Calculated properties

Q: What does SCAN+rVV10 give for trigonal WTaSSe₃ (space group P3̄m1, No. 164) (at 6 GPa)?
A: The cell volume per atom is 18.8 Å3/atom.

Task: estimate the LDA result for trigonal Zn₃Mg₃Se₅Te (space group P3m1, No. 156).
Answer: hole conductivity effective mass (directional harmonic mean) 0.305 m_0

Task: estimate the r2SCAN+rVV10 result for monoclinic MnBSi (space group P2₁/m, No. 11) (remark: doubtful: it includes the strain energy of another functional's geometry).
Answer: formation enthalpy -0.27 eV per atom

Q: What does OFR2 give for orthorhombic PtNb (space group Pnma, No. 62) (on the lattice of NbCo)?
A: The density of electronic states g(E) within roughly 0.4 eV on either side of the Fermi level is 0.651 states/eV per atom.

Task: estimate the GW (G₀W₀@r2SCAN) result for monoclinic ScSb₃Se₄Te₂ (space group Cm, No. 8) (-3% uniaxial strain along [010], other dimensions held).
Answer: calculated Eg (direct) 1.188 eV

Q: What does r2SCAN+D3(BJ) give for trigonal TiSTe (space group P3m1, No. 156) (+2.4% biaxial strain in the (0001) plane)?
A: The a-axis lattice constant is 3.668 Å, the length of lattice vector c is 18.65 Å, the ρ_calc is 4.758 g/cm³, the average distance from each atom to its closest neighbor is 2.548 Å, the shortest bond length from Te to its first coordination sphere is 2.802 Å and the maximum first-shell Te–neighbour separation r_max is 2.804 Å.

Q: What does PBEsol give for tetragonal beryllia (space group P4₂/mnm, No. 136) (-1% uniaxial strain along [100])?
A: The hole conductivity effective mass (directional harmonic mean) is 1.206 m_0, the E(ε) − E(0) is 0.674 meV/atom and the uniaxial normal stress (compression negative) is -2.605 GPa.

Q: What does rSCAN give for trigonal Ga₂Au₂CaSr (space group P3̄m1, No. 164) (remark: doubtful: the k-mesh, or the interpolation on it, may be too coarse)?
A: The density of electronic states g(E) within roughly 0.2 eV on either side of the Fermi level is 0.532 states/eV per atom.

Task: estimate the PBEsol result for tetragonal Sn₅Pd₄Co (space group P4/mmm, No. 123).
Answer: formation enthalpy -0.29 eV per atom

Task: estimate the r²SCAN result for rhombohedral NbLiN₂ (space group R3̄m, No. 166).
Answer: cell volume per atom 12.5 Å3/atom

Task: estimate the PET-OMAD-S (machine-learned potential) result for trigonal AlB₂N₂P (space group P3m1, No. 156).
Answer: bulk elastic modulus 203 GPa

Task: estimate the r²SCAN result for Mg4SeSTe2 (space group Aem2).
Answer: lowest zone-center optical phonon frequency (negative if imaginary) 46.17 1/cm

Experiment gives ZnO (hexagonal, P63mc) an electron mass of 0.27 m_e (300 K).
Task: estimate the mBJ result for trigonal zinc(II) oxide (space group P3m1, No. 156).
Answer: conduction-band effective mass 0.33 m_0

Task: estimate the PBEsol result for orthorhombic NiCoZr (space group Cmcm, No. 63).
Answer: cell volume per atom 13.7 Å3/atom

Q: What does r²SCAN give for cubic GaPdTa₆ (space group Pm3̄, No. 200)?
A: The cell volume per atom is 17.3 Å3/atom.

Q: What does MACE-MPA-0 (machine-learned potential) give for Cu3AsS3Se (space group Cm) (-2.25% biaxial strain in the (010) plane)?
A: The cell volume per atom is 19.0 Å3/atom.

Q: What does MACE-MPA-0 (machine-learned potential) give for CdZn3O4 (space group P-4m2)?
A: The cell volume per atom is 13.4 Å3/atom.

Task: estimate the r²SCAN result for hexagonal VNb₂Ta₂N₅ (space group P6̄m2, No. 187) (+3% biaxial strain in the (0001) plane).
Answer: strain perpendicular to the (0001) plane -0.914 %

When unstrained FeB4 (Pnnm) is measured, the volume is 7.28 Å³/atom (diffraction).
Q: What does r²SCAN give for oP10-iron tetraboride (+3% uniaxial strain along [010])?
A: The cell volume per atom is 7.2 Å3/atom.

In experiments on C5H5Br2N (Pca21) at ambient pressure, the volume is 13.59 Å³/atom (293 K, diffraction).
Q: What does rVV10 give for orthorhombic C₅H₅Br₂N (space group Pca2₁, No. 29) (at 3 GPa)?
A: The cell volume per atom is 11.4 Å3/atom.

Q: What does MACE-MPA-0 (machine-learned potential) give for tetragonal MnTiSb (space group P4/nmm, No. 129)?
A: The formation enthalpy is -0.34 eV per atom.

In the lab, unstrained PbHfO3 (perovskite, Pbam) shows a band gap of 3.4 eV (optical measurement).
Q: What does r²SCAN give for PbHfO3 (space group Ima2) (+3% shear strain between [001] and [010])?
A: The calculated Eg (direct) is 2.554 eV.

Task: estimate the r2SCAN+rVV10 result for orthorhombic germanium(II) oxide (space group Cmce, No. 64).
Answer: hole conductivity effective mass (directional harmonic mean) 0.964 m_0

Task: estimate the r2SCAN0 result for triclinic In₂Cu₂Se₂TeS (space group P1, No. 1).
Answer: calculated Eg (direct) 1.703 eV